{"compound": "AlVC2", "space_group": "P3m1", "system": "+1% uniaxial strain along [0001]", "method": "DFT (PBEsol)", "average volume per atom [Å^3/atom]": 10.5}
{"compound": "Co2NI", "space_group": "P3m1", "method": "DFT (PBEsol)", "remark": "doubtful", "average volume per atom [Å^3/atom]": 14.7}
{"compound": "SrHCl", "space_group": "P63/mmc", "method": "DFT (PBEsol)", "C33 [GPa]": 48.51, "C44 [GPa]": 28.00, "polycrystalline Poisson's ratio ν (Hill average)": 0.226, "vL (polycrystal) [km/s]": 4.518, "aggregate shear-wave velocity VS [km/s]": 2.689, "θD from elastic constants [K]": 330.7}
{"compound": "cubic PbTiO3", "space_group": "Pm-3m", "experiment": "PbTiO3 (macedonite, P4mm): formation enthalpy -1198.7 kJ/mol, or -2.4847 eV/atom (298.15 K)", "method": "SevenNet-l3i5+D3(BJ) (machine-learned potential)", "E_f [eV atom⁻¹]": -2.35}
{"compound": "In3GaN4", "space_group": "Pm", "system": "+1% [010] uniaxial strain", "method": "MACE-MPA-0 (machine-learned potential)", "elastic strain energy [meV/atom]": 0.712, "σ_uniaxial (tensile > 0) [GPa]": 1.523}
{"compound": "Ti2SnGeO8", "space_group": "Cmm2", "system": "at the lattice parameters of Si2SnGeO8", "method": "TPSS", "directionally averaged hole effective mass (harmonic mean) [mₑ]": 1.434}
{"compound": "Sc2InGaO6", "space_group": "P-3m1", "method": "SevenNet-l3i5 (machine-learned potential)", "remark": "without LO-TO splitting", "highest Γ-point phonon frequency [cm⁻¹]": 599}
{"compound": "InS", "system": "sheet, at the lattice parameters of InSe", "method": "DFT (LDA)", "calculated Eg [eV]": 1.76}
{"compound": "MoReS3Se", "space_group": "P3m1", "system": "+2.4% biaxial strain parallel to (0001)", "method": "PBE+D3(BJ)", "strain along the (0001) plane normal [%]": -1.437}
{"compound": "Gd2Pd2Pb", "space_group": "P4/mbm", "method": "PET-OMat-S (machine-learned potential)", "E_f [eV atom⁻¹]": -0.82}
{"compound": "Mg2CdCuO4", "space_group": "P4mm", "method": "rev-vdW-DF2", "remark": "doubtful", "density of states within about 0.2 eV of the Fermi energy [states/eV per atom]": 0.106}
{"compound": "Co3Ag", "space_group": "P-6m2", "method": "DFT (PBEsol)", "theoretical density [g/cc]": 9.737, "mean nearest-neighbor separation [angstrom]": 2.456, "unit-cell edge length a [angstrom]": 2.585, "unit cell dimension c [angstrom]": 8.387, "average of the 12 shortest interatomic distances from the Ag site [angstrom]": 2.663}
{"compound": "Ba3ZrRu2O9", "space_group": "P63/mmc", "system": "-1.2% biaxial strain parallel to (0001)", "experiment": "unstrained Ba3ZrRu2O9 (P63/mmc): volume 13.76 Å³/atom (diffraction)", "method": "PET-OMAD-S (machine-learned potential)", "average volume per atom [Å^3/atom]": 13.4}
{"compound": "GaAsP2Se6", "space_group": "P21", "method": "DFT (PBEsol)", "electron band mass [mₑ]": 0.62}
{"compound": "BiGeSbTe4", "space_group": "I-4m2", "method": "RPBE", "average volume per atom [Å^3/atom]": 34.7}
{"compound": "MgCr6Ge6", "space_group": "P6/mmm", "method": "DFT (PBE)", "highest spin moment of any atom [Bohr magnetons]": 0.020}
{"compound": "Sn2S3Se", "space_group": "P3m1", "system": "+1% biaxial strain in the (0001) plane", "method": "PBE+D3(BJ)", "strain along the (0001) plane normal [%]": -0.986}
{"compound": "HfNbCr2Mo4", "space_group": "P4/mmm", "system": "on the lattice of HfNbW2Mo4", "method": "DFT (r2SCAN)", "remark": "doubtful: the average over energy may be far from the value at the Fermi level itself, and can even change the other way", "density of states within about 0.2 eV of the Fermi energy [states/eV per atom]": 0.732}
{"compound": "LiNbS3", "space_group": "R3c", "system": "-4.5% biaxial strain in the (0001) plane", "method": "DFT (r2SCAN)", "remark": "doubtful", "electron band mass [mₑ]": 0.97}
{"compound": "HfZr3C4", "space_group": "Pm-3m", "system": "+2.4% biaxial strain in the (110) plane, other dimensions held", "method": "RPBE", "density of states within about 0.2 eV of the Fermi energy [states/eV per atom]": 0.146}
{"compound": "Al2AsSb", "space_group": "P-4m2", "system": "atomic ordering with P222 symmetry", "method": "HSE06@PBE", "calculated Eg [eV]": 1.32}
{"compound": "CuGaSe2", "space_group": "P4/mmm", "experiment": "CuGaSe2 (I-42d): formation enthalpy -316.6 kJ/mol", "method": "PET-OMat-S (machine-learned potential)", "E_f [eV atom⁻¹]": -0.23}
{"compound": "CuAlCr4S8", "space_group": "F-43m", "system": "+1% [111] uniaxial strain", "method": "SevenNet-0 (machine-learned potential)", "average volume per atom [Å^3/atom]": 17.7}
{"compound": "Ti2SiGe3", "space_group": "Cm", "method": "DFT (r2SCAN)", "average of the 4 shortest interatomic distances from the Ti site [angstrom]": 2.614}